At the r2SCAN level, YScSb in P4/nmm, No. 129 shows an electronic density of states near the Fermi level (within about 0.2 eV) of 0.817 states/eV per atom, a G_VRH of 45.87 GPa, a Hill-averaged Young's modulus of 114.2 GPa, an elastic stiffness constant C11 of 119.2 GPa, an elastic stiffness constant C12 of 58.06 GPa and an elastic stiffness constant C13 of 39.97 GPa. At the rigid-ion Morse (force field) level, MgTiO3 in I4/m, No. 87 shows an atomic volume of 15 Å³ per atom. In experiments on MgTiO3 (R-3), the volume is 10.26 Å³/atom (diffraction). At the HSE03 level, alpha-Sr2CrO4 in I4/mmm (spins up-up-down) shows a maximum local spin moment of 1.637 μ_B. According to r2SCAN+SOC, Ti4W5 in I4/mmm, No. 139 has an electronic density of states near the Fermi level (within about 0.2 eV) of 1.155 states/eV per atom. According to HSE12, NbC in P-6m2, No. 187 (under uniaxial strain of +1.6% in the [0001] direction, other dimensions fixed) has an electronic density of states near the Fermi level (within about 0.2 eV) of 0.539 states/eV per atom. At the r2SCAN level, Y3PSb2 in P-3m1 (+0.75% biaxial strain in the (0001) plane) shows an atomic volume of 28 Å³ per atom. According to PBEsol, WTi3O8 in Immm, No. 71 (remark: doubtful) has an atomic volume of 11 Å³ per atom. According to HSE06, Co2NiPtAl4 in Pmm2 (remark: doubtful) has a heat of formation of -0.8 eV per atom. At the PBEsol level, α-cristobalite GeO2 in P41212 (-2.4% uniaxial strain along [110]) shows an a of 4.939 Å, a c lattice constant of 7.218 Å, a crystal density of 3.949 g cm⁻³, a mean nearest-neighbour distance of 1.754 Å, a shortest bond length from O to its first coordination sphere of 1.754 Å and a longest O–neighbour distance in the first coordination sphere of 1.758 Å. Experimentally, unstrained GeO2 (phase not stated) has a density of 4.25 g/cm³. Experimentally, unstrained GeO2 (α-cristobalite type, P41212) has a = 4.99, c = 7.06 Å. According to WC, Ni2In in Fd-3m, No. 227 has an atomic volume of 13 Å³ per atom. Experimentally, Ni2In (P63/mmc) has a volume of 12.97 Å³/atom (diffraction). According to r2SCAN, HfTa2Ge2 in P4/mbm, No. 127 (+2% uniaxial strain parallel to [110]) has an atomic volume of 17 Å³ per atom. According to PBEsol+D3(BJ), F in I4/m, No. 87 has an atomic volume of 14 Å³ per atom. According to PET-OMat-S (machine-learned potential), TiWCo3 in Cc, No. 9 has a heat of formation of -0.1 eV per atom. At the r2SCAN level, BaAgNiAl5 in C2/m, No. 12 shows an atomic volume of 19 Å³ per atom. According to HSE06, Lu2Cu2S5 in P4_2/m, No. 84 has a calculated band-gap energy of 0.0 eV. At the GFN1-xTB (tight binding) level, W3PtS6Se2 in P3m1 shows an electronic density of states near the Fermi level (within about 0.4 eV) of 0.462 states/eV per atom.